Simulation summary

PBEsol, at 300 K with vibrations predicts that Tb2PbC (P63/mmc) has an atomic volume at 300 K with phonon contributions (PBEsol) of 22.80 Å³/atom.
PBEsol, at 300 K with vibrations gives Th$_2$PtGe$_2$ (P6$_3$mc) an atomic volume at 300 K with phonon contributions (PBEsol) of 23.84 Å³/atom.
PBEsol, at 300 K with vibrations gives Nb5Si3C (P63/mcm) an atomic volume at 300 K with phonon contributions (PBEsol) of 14.54 Å³/atom.
PBEsol, at 300 K with vibrations predicts that InSnP (P3m1) has an atomic volume at 300 K with phonon contributions (PBEsol) of 28.66 Å³/atom.
PBEsol, at 300 K with vibrations predicts that AlB2-type ScB$_2$ has an atomic volume at 300 K with phonon contributions (PBEsol) of 9.94 Å³/atom. Experimentally, it has a volume of 10.08 Å³/atom (diffraction).
PBEsol, at 300 K with vibrations gives GaAl$_4$ (Cmcm) an atomic volume at 300 K with phonon contributions (PBEsol) of 16.86 Å³/atom.
PBEsol, at 300 K with vibrations gives Li$_2$NiPb (F$\bar{4}$3m) an atomic volume at 300 K with phonon contributions (PBEsol) of 15.34 Å³/atom.
PBEsol, at 300 K with vibrations predicts that Zr5Pb3Ge (P63/mcm) has an atomic volume at 300 K with phonon contributions (PBEsol) of 21.76 Å³/atom.
PBEsol, at 300 K with vibrations gives TmMgZn$_2$ (Fm$\bar{3}$m) an atomic volume at 300 K with phonon contributions (PBEsol) of 18.77 Å³/atom.
PBEsol, at 300 K with vibrations gives CsCl-type TbZn an atomic volume at 300 K with phonon contributions (PBEsol) of 21.98 Å³/atom. Measurements on it find a volume of 22.58 Å³/atom (diffraction).
PBEsol, at 300 K with vibrations gives CrB-type HfAl an atomic volume at 300 K with phonon contributions (PBEsol) of 18.66 Å³/atom.
PBEsol, at 300 K with vibrations predicts that LiZn$_3$ (P6$_3$/mmc) has an atomic volume at 300 K with phonon contributions (PBEsol) of 13.92 Å³/atom.
PBEsol, at 300 K with vibrations predicts that ThPtSi (I4$_1$md) has an atomic volume at 300 K with phonon contributions (PBEsol) of 20.97 Å³/atom.
PBEsol, at 300 K with vibrations predicts that GdCo$_3$B$_2$ (P6/mmm) has an atomic volume at 300 K with phonon contributions (PBEsol) of 10.71 Å³/atom. As measured, it has a volume of 11.29 Å³/atom (diffraction).
PBEsol, at 300 K with vibrations gives ErCuP$_2$ (Pnma) an atomic volume at 300 K with phonon contributions (PBEsol) of 16.17 Å³/atom.
PBEsol, at 300 K with vibrations gives Tm2Zn17 (R-3m) an atomic volume at 300 K with phonon contributions (PBEsol) of 15.27 Å³/atom. In the lab, it shows a volume of 15.91 Å³/atom (diffraction).